Computed values

Formula, Symmetry, Case, measured, Method, Remark, Result
InAl5N5As, P3m1, -, -, GGA-PBEsol, -, length of lattice vector a 3.239 Å; lattice parameter c 16.90 Å; mass density 4.268 g/cm³; nearest-neighbor distance averaged over all atoms 1.942 Å
InSc₃O₆, Cm, under biaxial strain of +3.6% in the (010) plane, -, PW91, -, calculated E_g 3.12 eV
Na₂CuFeF₆, P2₁/c, -, -, r²SCAN, -, net spin moment 0.43 μB per atom
LuAuSn, F-43m, -, -, WC, -, calculated E_g 0.00 eV
As, -, sheet, -, GGA-PBEsol, -, ionization potential 4.14 eV
BaSrTi₂O₆, P4/mmm, "uniaxial [110] strain of +2%, laterally clamped", -, rigid-ion Morse (force field), -, energy difference ΔE with respect to the unstrained lattice 3.428 meV/atom; stress along the uniaxial loading direction (positive for tension) 4.265 GPa
Fe2PtPdNi4, Pmmm, -, -, EAM (force field), -, compression modulus 167 GPa
KMgP, P4/nmm, -, "a = 4.446, c = 7.544 Å", GGA-PBEsol, -, length of lattice vector a 4.421 Å; lattice parameter c 7.527 Å; mass density 2.131 g/cm³; nearest-neighbor distance averaged over all atoms 2.877 Å; shortest Mg–X distance (X in the first shell) 2.625 Å; maximum first-shell Mg–neighbour separation r_max 2.625 Å
InGa₆Sb₇, R3m, -, -, PET-OMAD-S (machine-learned potential), -, polycrystalline shear modulus in the Voigt-Reuss-Hill approximation 24.28 GPa; Young's modulus (Voigt–Reuss–Hill average) 62.00 GPa; elastic tensor component C11 82.89 GPa; elastic tensor component C12 29.82 GPa; elastic tensor component C13 25.07 GPa; elastic tensor component C33 91.30 GPa
gamma-MoC, -, +1.5% shear deformation between [1-100] and [11-20], -, PET-OMAD-S (machine-learned potential), -, energy difference ΔE with respect to the unstrained lattice 1.444 meV/atom; tangential stress 2.998 GPa
ScY₂AlO₆, R3, -, -, SevenNet-l3i5 (machine-learned potential), -, min. optical phonon freq. at Γ (imag. as negative) 150.8 cm^-1
Nb3W3C2N4, Cm, -, -, r2SCAN+rVV10, -, electronic density of states near the Fermi level (within about 0.4 eV) 0.149 states/eV per atom
PbSb₂O₆, R-3m, -, -, MACE-MPA-0 (machine-learned potential), without LO-TO splitting, ω_max(Γ) 778 cm^-1
breithauptite (NiSb), -, "ε_[0001] = -1%, uniaxial", -, LDA, without LO-TO splitting, ω_max(Γ) 278 cm^-1
Cd₂SSe, P3m1, "ε_[0001] = +2%, uniaxial", -, GGA-PBE, -, calculated E_g^dir 0.594 eV
MgHfSi, P6₃/mmc, -, -, WC, -, mean atomic volume 17.6 Å³ per atom
VWSi₄, C2/m, -, -, AM05, doubtful: it includes the strain energy of another functional's geometry, heat of formation -0.55 eV per atom
trigonal Te, P3₂21, "ε_[11-20] = +0.8%, uniaxial", unstrained Te (P3221): highest zone-centre phonon 142 cm⁻¹ (Raman), PBE+D3(BJ), without LO-TO splitting, ω_max(Γ) 127 cm^-1
Ba₂BiSbS₆, C2/m, "ε_[100] = +3%, uniaxial", -, GGA-PBE, -, energy difference ΔE with respect to the unstrained lattice 3.268 meV/atom; stress along the uniaxial loading direction (positive for tension) 1.240 GPa
InGa₃P₄, Cm, -, -, LDA, -, harmonic mean of the directional hole effective masses 0.184 m0
Pt₄Ni₄Ge₃Si₅, Pm, -, -, GGA-PBE, doubtful: it includes the strain energy of another functional's geometry, heat of formation -0.47 eV per atom
MnCoF2Cl2, Cmmm, -, -, LDA, -, heat of formation -1.38 eV per atom
Ag₂In₂SnSb, P-4m2, -, -, GGA-PBEsol, -, electronic density of states near the Fermi level (within about 0.2 eV) 0.374 states/eV per atom
InGaSSe, -, atomically thin sheet, -, GGA-PBE, doubtful, electron affinity χ 4.69 eV